DFT results

Ag-Cu-Sn compound AgCuSn, (001)-oriented film, about 13 Å thick, with Pd for the outermost Sn by DFT (PBEsol) -> vacuum work function 4.94 eV
ordered Mg0.75Cd0.25, (111)-oriented film, about 13 Å thick, with Li for the outermost Cd by DFT (PBEsol) -> vacuum work function 3.83 eV
PtNiCuAl2 (space group P3m1), (11-20) surface, 6.1 Å film by DFT (PBE) -> vacuum work function 4.61 eV
trigonal Nb2WCN2(11-20) surface (space group P3m1, No. 156), 5.9 Å film by r2SCAN meta-GGA -> vacuum work function 4.26 eV
Zr2CN (space group P4/mmm), (110) surface, 4.7 Å film by RPBE -> vacuum work function 2.37 eV
YCuAsP (space group P4/nmm), (100) surface, 7.6 Å film by r2SCAN meta-GGA -> vacuum work function 4.02 eV
MoP (space group P-6m2), (11-20) surface, 4.8 Å film by DFT (PBEsol) -> vacuum work function 4.76 eV
Zr2AlN3 (space group I4/mmm), (001) surface, 20.0 Å film by r2SCAN meta-GGA -> vacuum work function 2.65 eV
cubic vanadium cobalt silicide (VCoSi) (space group F-43m, No. 216), (1 1 0) face, 5.7 Å film by DFT (PBEsol) -> vacuum work function 4.52 eV
platinum telluride (PtTe2), substitutional P impurity at the Te site in a sheet, 12.5% P by r2SCAN meta-GGA (remark: doubtful) -> vacuum work function 4.74 eV
monoclinic Ti2GaSeS2(1 0 0) surface (space group C2, No. 5), 14.1 Å film by DFT (PBE) -> vacuum work function 5.18 eV
Sb, (10-11)-oriented film, about 11 Å thick, with Ge for the outermost Sb by RPBE -> vacuum work function 4.21 eV
orthorhombic Pt-Sn compound PtSn4(0 0 1) surface (space group Ccce, No. 68), 12.8 Å film by DFT (PBEsol) -> vacuum work function 4.31 eV; vs measured: PtSn4 (orthorhombic PtSn4, Ccce): work function 4.7 eV (film, (010) face, photoemission secondary electron cut-off)
tetragonal Hf2ZrCN2(0 0 1) surface (space group I4/mmm, No. 139), 6.9 Å film by PBE+rVV10L -> vacuum work function 2.55 eV
tetragonal Au-Pt compound AuPt(1 1 0) surface (space group P4/mmm, No. 123), 9.9 Å film by DFT (PBE) -> vacuum work function 5.63 eV
cubic Au-Li-Ga compound AuLiGa(1 1 0) surface (space group F-43m, No. 216), 6.4 Å film by PBE+D3(BJ) -> vacuum work function 3.60 eV